Calculations on rutile-type CaBr2 (P42/mnm) with GW (G0W0 from LDA) yield a calculated minimum direct band gap of 6.608 eV.

With rev-vdW-DF2, we obtain for WMoSe4 (P-6m2) a calculated minimum direct band gap of 1.287 eV. In experiments on WMoSe4 (alloy, P63/mmc), the smallest direct gap is 1.6 eV (80 K, reflectance).

With DFT (PBE), we obtain for WO₃ (Cmcm, orthorhombic) (remark: doubtful) a calculated minimum direct band gap of 1.634 eV. Measurements on WO3 (P21/c) find a smallest direct gap of 3.5 eV (direct optical gap, photoelectrochemical).

With GLLB-SC, we obtain for CaTiO₃ (Pm3̄m, cubic) (in the PbTiO₃ lattice) a calculated minimum direct band gap of 4.251 eV. As measured, unstrained CaTiO3 (orthorhombic perovskite, Pnma) has a smallest direct gap of 3.5 eV (Gamma-Gamma, approximate).

With MS2, we obtain for BaTiO3 (Amm2) (at 9 GPa) (remark: doubtful) a calculated minimum direct band gap of 2.329 eV. In experiments on BaTiO3 (tetragonal, P4mm) at ambient pressure, the smallest direct gap is 3.05 eV (single crystal, 298 K, from k^2 extrapolation, optical absorption edge).

Calculations on ordered In₀.₅Ga₀.₅N (Pmc2₁, orthorhombic) (uniaxial ε_[001] = -1.5%, ε⊥ = 0) with HSE06@PBE yield a calculated minimum direct band gap of 1.522 eV. In the lab, In0.5Ga0.5N (alloy, wurtzite, P63mc) shows a band gap of 1.75 eV (film, 295 K, optical absorption).

With HSE06@PBE, we obtain for an ultrathin sheet of ordered HfS₁.₅Se₀.₅ a calculated minimum direct band gap of 1.722 eV.

With DFT (r2SCAN), we obtain for ordered Sc₀.₈₇₅Ga₀.₁₂₅N (C2/m, monoclinic) a calculated minimum direct band gap of 1.435 eV.